Calculated properties

L12 Fe3Pt (space group Pm-3m) | LDA | net moment: 2.02 μB/atom; vs observed: saturation moment per atom = 2.15 μB
TaAgCu4 (space group F-43m), on the lattice of TaRhCu4 | r2SCAN | bulk modulus: 226 GPa
BCa2Pd6 (space group Fm-3m) | PBEsol | lowest optical phonon at the zone centre (negative if imaginary): 102.2 cm⁻¹
AlAs2In2P (space group Imm2) | PET-OMat-S (machine-learned potential) | energy of formation: -0.32 eV/atom